Simulation summary

PET-OMat-S (machine-learned potential) gives beta-cristobalite-type GeO2 (space group I-42d) (+3% biaxial strain in the (001) plane) a cell volume per atom of 17.3 Å³/atom. Experiment gives unstrained GeO2 (P42/mnm) a volume of 9.21 Å³/atom (diffraction).
SG4 predicts that intermetallic TiIr$_2$ (space group No. 65) has a cell volume per atom of 14.3 Å³/atom.